Task: estimate the DFT-r2SCAN result for orthorhombic Al1 Ga2 P3 [#44].
Answer: a 3.861 Å, cell length b 11.58 Å and unit-cell parameter c 5.455 Å

Q: What does DFT-r2SCAN give for orthorhombic C1 Hf2 Si1 [#44]?
A: The a is 3.105 Å, the cell length b is 7.553 Å and the unit-cell parameter c is 4.954 Å.

Task: estimate the r2SCAN+D3(BJ) result for Cl substituting for Te (ClTe) (site 2 of 2) in trigonal Hf4 S6 Ta1 Te4 [#164] (1/16 substitution).
Answer: a 3.689 Å, unit-cell parameter c 31.44 Å, average distance from the impurity site to the 3 nearest atoms 2.638 Å and volume change per atom -0.685 %

Q: What does DFT-PBE give for rhombohedral Ga1 N4 Sc2 Y1 [#160]?
A: The a is 3.249 Å and the unit-cell parameter c is 31.18 Å.

Q: What does DFT-r2SCAN give for rhombohedral Mo1 O6 V3 [#146] (remark: doubtful)?
A: The a is 4.974 Å, the unit-cell parameter c is 14.38 Å, the ρ is 5.576 g/cm³, the nearest-neighbor distance averaged over all atoms is 1.973 Å and the average distance from V to its 6 nearest neighbors is 2.016 Å.

Task: estimate the DFT-PBE result for Lu substituting for Zr (LuZr) (site 2 of 6) in trigonal Ti1 Y1 Zr2 [#156] (16.7% Lu doping).
Answer: a 3.279 Å, unit-cell parameter c 31.12 Å, average distance from the impurity site to the 12 nearest atoms 3.212 Å and volume change per atom 1.798 %

Task: estimate the DFT-r2SCAN result for Cl substituting for Se (ClSe) in hexagonal K1 Mo3 Se3 [#176] (1/12 substitution).
Answer: a 9.171 Å, unit-cell parameter c 4.487 Å, average distance from the impurity site to the 4 nearest atoms 2.668 Å and volume change per atom -0.196 %

Task: estimate the DFT-r2SCAN result for monoclinic N3 Sc2 Y1 [#10].
Answer: a 5.696 Å, cell length b 3.289 Å and unit-cell parameter c 8.054 Å

Q: What does DFT-PBE give for Ni4AgCuSn2 [R-3m] (under +1.6% of biaxial strain in the (0001) plane ({111} on the underlying cubic axes))?
A: The a is 4.370 Å and the unit-cell parameter c is 20.98 Å.

Q: What does r2SCAN+D3(BJ) give for Sn substituting for Al in ScAlSe3 [P3m1] (1 in 7)?
A: The a is 3.894 Å, the unit-cell parameter c is 9.503 Å, the average distance from the impurity site to the 4 nearest atoms is 2.701 Å and the volume change per atom is 2.190 %.

Q: What does DFT-PBEsol give for Ga2CS [R3m]?
A: The a is 3.504 Å and the unit-cell parameter c is 18.35 Å.

Q: What does PBE+D3(BJ) give for monoclinic ordered GeAs0.5P0.5 [#8]?
A: The a is 14.96 Å, the cell length b is 3.754 Å, the unit-cell parameter c is 9.216 Å, the ρ is 4.891 g/cm³, the nearest-neighbor distance averaged over all atoms is 2.398 Å and the lattice angle β of the conventional cell is 98.62 deg.

Q: What does DFT-PBEsol give for Sb substituting for Se in Cu3TaSe4 [P-43m] (1 in 16)?
A: The a is 5.607 Å, the average distance from the impurity site to the 4 nearest atoms is 2.602 Å and the volume change per atom is 0.716 %.

Q: What does rev-vdW-DF2 give for monoclinic Cr1 P1 S4 [#12]?
A: The a is 10.89 Å, the cell length b is 7.221 Å, the unit-cell parameter c is 6.071 Å, the ρ is 2.941 g/cm³, the nearest-neighbor distance averaged over all atoms is 2.116 Å and the lattice angle β of the conventional cell is 92.17 deg.
In experiments on it, a = 10.857, b = 7.248, c = 6.142 Å (powder X-ray diffraction, on the paper's own axes). In experiments on Cr1 P1 S4 (C2), the density is 2.88 g/cm³ (directly measured density).

Task: estimate the DFT-r2SCAN result for orthorhombic C1 N1 Nb2 [#44].
Answer: a 3.003 Å, cell length b 5.721 Å and unit-cell parameter c 5.205 Å

Task: estimate the DFT-PBEsol result for Ag substituting for Ru (AgRu) in tetragonal Al1 Ru2 Ti1 [#123] (25% Ag doping).
Answer: a 3.055 Å, unit-cell parameter c 6.081 Å, average distance from the impurity site to the 8 nearest atoms 2.683 Å and volume change per atom 3.805 %

Q: What does DFT-r2SCAN give for Cu substituting for Mg in Mg2Zn3O5 [Imm2] (1 in 6)?
A: The a is 3.262 Å, the cell length b is 16.25 Å, the unit-cell parameter c is 4.440 Å, the average distance from the impurity site to the 4 nearest atoms is 1.976 Å and the volume change per atom is -0.319 %.

Q: What does PBE+D3(BJ) give for As substituting for Te (AsTe) in monoclinic Pt2 S1 Se2 Te1 [#6] (25% As doping)?
A: The a is 4.879 Å, the cell length b is 3.774 Å, the unit-cell parameter c is 6.539 Å, the average distance from the impurity site to the 3 nearest atoms is 2.537 Å and the volume change per atom is -1.994 %.

Q: What does DFT-r2SCAN give for rhombohedral ordered Ta0.5Nb0.5C [#166]?
A: The a is 3.164 Å and the unit-cell parameter c is 15.51 Å.

Q: What does DFT-r2SCAN give for rhombohedral La2 Mg17 [#166]?
A: The a is 10.33 Å and the unit-cell parameter c is 15.26 Å.

Task: estimate the DFT-r2SCAN result for trigonal Al9 Au1 Pd5 [#157] (dopants far apart).
Answer: a 7.333 Å, unit-cell parameter c 10.37 Å and minimum distance between the two gold atoms 5.186 Å

Task: estimate the DFT-PBE result for FeSi-type RuSi [#198].
Answer: a 4.735 Å, ρ 8.082 g/cm³, nearest-neighbor distance averaged over all atoms 2.393 Å and minimum distance between any two atoms 2.393 Å
As measured, it has a = 4.703 Å (FeSi type) and a density of 8.25 g/cm³ (FeSi type).

Task: estimate the DFT-PBEsol result for Ta substituting for Mo (TaMo) (next to 8 Mo) in orthorhombic ordered W0.25Mo0.75 [#65] (16.7% Ta doping).
Answer: a 3.156 Å, cell length b 4.459 Å, unit-cell parameter c 8.926 Å, average distance from the impurity site to the 8 nearest atoms 2.749 Å and volume change per atom 1.565 %

Task: estimate the DFT-PBE result for tetragonal Hf1 O6 Sr2 Ti1 [#87].
Answer: a 5.670 Å, unit-cell parameter c 8.121 Å, ρ 6.329 g/cm³, nearest-neighbor distance averaged over all atoms 2.123 Å and average distance from Sr to its 12 nearest neighbors 2.854 Å